{"formula": "Ni2As(111) surface", "sg": "Fm-3m, cubic", "case": "t_film = 12.5 Å", "xc": "r2SCAN+rVV10", "density of states within about 0.2 eV of the Fermi level [states/eV per atom]": 0.889}
{"formula": "ordered Zr0.5Ti0.5Ge0.5Si1.5", "sg": "C2221, orthorhombic", "case": "neutral zirconium vacancy defect, supercell size: 36 atoms", "xc": "vdW-DF3-opt2", "density of states within about 0.4 eV of the Fermi level [states/eV per atom]": 0.444}
{"formula": "Ni4MnGe", "case": "(100)-cut slab, film thickness ~11 Å, plane indexed on the ordered lattice, Pd replacing the outermost Ni atoms", "xc": "HSE06 hybrid DFT", "density of states within about 0.2 eV of the Fermi level [states/eV per atom]": 0.217, "spin polarisation near the Fermi level [%]": -2.59, "largest spin moment on one atom [μB]": 4.043}
{"formula": "indium sulphide", "sg": "R-3c, rhombohedral", "case": "sulfur-site tellurium, 1-in-24 replacement", "xc": "MS0", "remark": "doubtful: it includes the strain energy of another functional's geometry", "substitution energy [eV]": 1.1}
{"formula": "BiAlPt2Zr2(110) surface", "sg": "I-42d, tetragonal", "case": "t_film = 8.9 Å", "xc": "r2SCAN meta-GGA", "theoretical band gap [eV]": 0.0}
{"formula": "Zn2PdZr3(110) surface", "sg": "P4/mmm, tetragonal", "case": "t_film = 9.4 Å", "xc": "HSE06 hybrid DFT", "work function [eV]": 4.1}
{"formula": "TiWO4", "sg": "I-4m2, tetragonal", "xc": "PBEsol+DMFT", "largest lasting moment of a d shell in the paramagnet [μB]": 0.042, "largest instantaneous moment of a d shell [μB]": 1.240}
{"formula": "Ga2Ni4La2Ca", "sg": "C2/m, monoclinic", "case": "nickel-site cobalt (4-fold site), 1-in-12 replacement", "xc": "r2SCAN+rVV10", "density of states within about 0.4 eV of the Fermi level [states/eV per atom]": 0.655}
{"formula": "Fe2Gd", "sg": "Fd-3m, cubic", "xc": "GGA-PBEsol", "lattice constant a [Å]": 7.120, "measured": "a = 7.4 Å (X-ray diffraction)"}
{"formula": "YTe2(100) surface", "sg": "P4/nmm, tetragonal", "case": "t_film = 19.7 Å", "xc": "r2SCAN+SOC", "remark": "doubtful: it includes the strain energy of another functional's geometry", "surface energy [J/m²]": 0.3}
{"formula": "TaSiP(100) surface", "sg": "P4/nmm, tetragonal", "case": "t_film = 10.2 Å", "xc": "r2SCAN meta-GGA", "density of states within about 0.2 eV of the Fermi level [states/eV per atom]": 0.289}
{"formula": "Al2CuRu", "sg": "Fm-3m, cubic", "case": "aluminum-site germanium, 1-in-16 replacement", "xc": "r2SCAN meta-GGA", "density of states within about 0.4 eV of the Fermi level [states/eV per atom]": 0.403}
{"formula": "VNb2CN2", "sg": "Pm, monoclinic", "case": "carbon-site boron (site 1 of 2), 1-in-4 replacement", "xc": "GGA-PBEsol", "density of states within about 0.4 eV of the Fermi level [states/eV per atom]": 0.575}
{"formula": "GaPt2Mg", "sg": "P4/mmm, tetragonal", "xc": "HSE06 hybrid DFT", "density of states within about 0.4 eV of the Fermi level [states/eV per atom]": 0.191}
{"formula": "magnesium silver antimonide", "sg": "I-4c2, tetragonal", "case": "silver-site cadmium (9-fold site), 1-in-8 replacement", "xc": "r2SCAN meta-GGA", "remark": "doubtful: a label or description may not fit the structure that was computed", "substitution energy [eV]": 0.7}
{"formula": "Ni2PdB(001) surface", "sg": "Cmcm, orthorhombic", "case": "t_film = 13.3 Å", "xc": "optB88-vdW", "remark": "doubtful: it includes the strain energy of another functional's geometry", "surface energy [J/m²]": 2.3}
{"formula": "CuPt4La2Si3", "sg": "C222, orthorhombic", "case": "neutral lanthanum vacancy defect, relative to the pure elements, supercell of 40 atoms", "xc": "GGA-PBEsol", "defect formation energy [eV]": 4.9}
{"formula": "SnGa2Co2", "sg": "P-3m1, trigonal", "case": "neutral gallium vacancy defect, supercell size: 30 atoms", "xc": "DFT-LDA", "remark": "doubtful", "net spin moment of the cell [μB]": 0.000, "largest spin moment on one atom [μB]": 0.000}
{"formula": "Ba2GeO2Te2(010) surface", "sg": "P21/m, monoclinic", "case": "t_film = 9.6 Å", "xc": "HSE03", "theoretical band gap [eV]": 1.9}
{"formula": "Sc5Ni4Zn", "sg": "P4/mmm", "case": "(101) surface, 12.4 Å film", "xc": "r2SCAN meta-GGA", "remark": "doubtful", "density of states within about 0.2 eV of the Fermi level [states/eV per atom]": 0.742}
{"formula": "AuRbCsP", "sg": "Ama2, orthorhombic", "xc": "MS-B86bl", "mean electron mass [electron masses]": 0.48}
{"formula": "Ti2CeO6(11-20) surface", "sg": "P-31m, trigonal", "case": "t_film = 7.6 Å", "xc": "HSE06 hybrid DFT", "surface energy [J/m²]": 1.1}
{"formula": "Ni3Pd4Co5", "sg": "Cm, monoclinic", "case": "neutral nickel vacancy defect (site 1 of 3), supercell size: 36 atoms", "xc": "r2SCAN meta-GGA", "density of states within about 0.4 eV of the Fermi level [states/eV per atom]": 0.912, "spin polarisation near the Fermi level [%]": -71.47, "net spin moment of the cell [μB]": 38.79, "largest spin moment on one atom [μB]": 2.139}
{"formula": "ordered Hf0.5Zr0.5S2", "sg": "P2/m, monoclinic", "xc": "DFT-LDA", "remark": "doubtful: it includes the strain energy of another functional's geometry", "energy of mixing from HfS2 and ZrS2 in the R-3m structure [meV/atom]": 0.831}